How well do first-principles methods describe Ba3BP3O12 (Ibca)?

### Density
| source | value | notes |
|---|---|---|
| r²SCAN | 4.15 g/cm³ | calculated |
| PBE0 | 4.12 g/cm³ | calculated |
| experiment | 4.209 g/cm³ | orthorhombic, calculated from X-ray cell |

### Volume
| source | value | notes |
|---|---|---|
| PBE0 | 15.01 Å³/atom | calculated |
| r²SCAN | 14.92 Å³/atom | calculated |
| experiment | 14.70 Å³/atom | diffraction |
| experiment | 14.84 Å³/atom | diffraction |